{"formula": "OsPAs", "sg": "Pmn21", "case": "at 2 GPa", "xc": "GW (G0W0@PBE)", "theoretical band gap [eV]": 1.04}
{"formula": "PtPb4", "sg": "No. 125", "case": "-2.25% biaxial strain parallel to (100)", "xc": "GGA-PBEsol", "theoretical band gap [eV]": 0.00, "experimental value": "unstrained PtPb4 (P4/nbm): band gap = 0 eV (a metal, no gap)"}
{"formula": "AlIn2GaN4", "sg": "Cm", "xc": "PBE0@PBE", "theoretical band gap [eV]": 2.33}
{"formula": "BaSrTiSnO6", "sg": "No. 216", "case": "-4.5% biaxial strain parallel to (001)", "xc": "HSE06+D3(BJ)-ATM", "theoretical band gap [eV]": 5.19}
{"formula": "Mg2Cd3HgTe6", "sg": "No. 8", "case": "+3% biaxial strain parallel to (100)", "xc": "HSE06@PBE", "theoretical band gap [eV]": 1.27}
{"formula": "cubic SrTiO3", "sg": "No. 221", "case": "uniaxial strain ε = -2% along [110]", "xc": "GW (G0W0@PBE)", "theoretical band gap [eV]": 3.28, "experimental value": "unstrained SrTiO3 (Pm-3m): band gap = 3.2 eV (bulk)"}
{"formula": "W2Mo2S7Se", "sg": "Pm", "case": "-1.5% biaxial strain in the (001) plane, other dimensions held", "xc": "GFN1-xTB (tight binding)", "theoretical band gap [eV]": 1.46}
{"formula": "ordered Hf0.75Zr0.25O2", "sg": "No. 221", "xc": "HSE06@PBE", "theoretical band gap [eV]": 5.36}
{"formula": "Pb2HfTiO6", "sg": "No. 160", "xc": "rSCAN", "theoretical band gap [eV]": 2.89}
{"formula": "Mg2Cd2I5Cl3", "case": "sheet, +4% biaxial strain in its plane", "xc": "GGA-PBE", "theoretical band gap [eV]": 2.39}
{"formula": "ZnP2O6", "sg": "No. 9", "xc": "DFT-LDA", "theoretical band gap [eV]": 4.78}
{"formula": "ScAsSe2Te2", "sg": "No. 187", "xc": "rev-vdW-DF2", "theoretical band gap [eV]": 0.00}
{"formula": "MoS2", "case": "atomically thin sheet", "xc": "GGA-PBEsol", "theoretical band gap [eV]": 1.82}
{"formula": "Hf2TiCN2", "sg": "No. 44", "case": "lattice parameters set to Hf2ZrCN2 values", "xc": "DFT-LDA", "theoretical band gap [eV]": 0.00}
{"formula": "rock-salt ZnO", "case": "+2% (111) biaxial strain, out-of-plane dimension fixed", "xc": "PBE0@PBE", "theoretical band gap [eV]": 2.92, "experimental value": "unstrained ZnO (P63mc): band gap = 3.37 eV (300 K)"}
{"formula": "Li3Bi", "sg": "No. 194", "case": "uniaxial strain ε = -1.6% along [0001]", "xc": "GW (G0W0@PBE)", "theoretical band gap [eV]": 0.85, "experimental value": "unstrained Li3Bi (Fm-3m): band gap = 0.7 eV (thermal gap)"}